{"compound": "Cs4Ge(P2Se6)2", "space_group": "Pca21, orthorhombic", "method": "LAK", "cell volume per atom [Å³/atom]": 34, "experiment": "volume 32.01 Å³/atom (293 K, diffraction)"}
{"compound": "gamma-CuBr", "method": "B3LYP", "remark": "without LO-TO splitting", "top zone-centre optical mode [cm⁻¹]": 107, "experiment": "highest zone-centre phonon 138 cm⁻¹ (single crystal, 80 K, Raman)"}
{"compound": "kieserite-type FeSO4·H2O", "method": "AM05", "cell volume per atom [Å³/atom]": 10, "experiment": "volume 10.12 Å³/atom (193 K, diffraction)"}
{"compound": "rocksalt SrSe", "system": "cell and ions relaxed in r2SCAN+rVV10", "method": "HSE", "computed band gap [eV]": 3.1, "experiment": "band gap 3.81 eV (NaCl type, single crystal, 2 K, indirect, X conduction band to Γ valence band)"}
{"compound": "rhombohedral Bi2Te3", "space_group": "R-3m", "method": "optB86b-vdW", "remark": "without LO-TO splitting", "top zone-centre optical mode [cm⁻¹]": 138, "experiment": "highest zone-centre phonon 137.6 cm⁻¹ (4 K, Raman scattering)"}
{"compound": "delafossite CuGaO2", "method": "revPBE", "cell volume per atom [Å³/atom]": 12, "experiment": "volume 11.32 Å³/atom (diffraction)"}
{"compound": "LiF", "method": "rev-vdW-DF2", "modulus of elasticity in shear (isotropic) [GPa]": 51.9, "Young's modulus of a randomly oriented polycrystal [GPa]": 125, "isotropic Poisson ratio ν": 0.204, "C11 [GPa]": 123, "C12 [GPa]": 44.0, "C13 [GPa]": 44.0, "experiment": "shear modulus 48.9 GPa (298 K, Hill average of single-crystal elastic constants, ultrasonic), Young's modulus 116 GPa (cubic, polycrystal, 293 K), Poisson's ratio 0.225, C11 113.97 GPa (NaCl type, single crystal, 298 K), C12 42.4 GPa (single crystal)"}
{"compound": "Zn3As2", "space_group": "P42/nmc, tetragonal", "method": "BLYP", "a-axis lattice constant [Å]": 8.654, "unit cell dimension c [Å]": 12.328, "experiment": "a = 8.32, c = 11.76 Å (Zn3P2 type)"}
{"compound": "cervantite (SbO2)", "method": "optB88-vdW", "a-axis lattice constant [Å]": 5.524, "lattice parameter b [Å]": 4.882, "unit cell dimension c [Å]": 11.904, "experiment": "a = 5.456, b = 4.814, c = 11.787 Å (diffraction, on the paper's own axes)"}
{"compound": "hauerite (MnS2)", "space_group": "Pa-3", "method": "revPBE", "remark": "in its own antiferromagnetic order", "total magnetic moment per atom [Bohr magnetons per atom]": 0.0}
{"compound": "Na2W2O7", "space_group": "Cmce, orthorhombic", "method": "GGA-PBEsol", "cell volume per atom [Å³/atom]": 14, "experiment": "volume 14.36 Å³/atom (diffraction)"}
{"compound": "monoclinic ZrO2", "space_group": "P21/c", "method": "B3LYP", "formation energy from the elements [eV/atom]": -3.8, "experiment": "formation enthalpy -1100.6 kJ/mol (monoclinic, 298 K)"}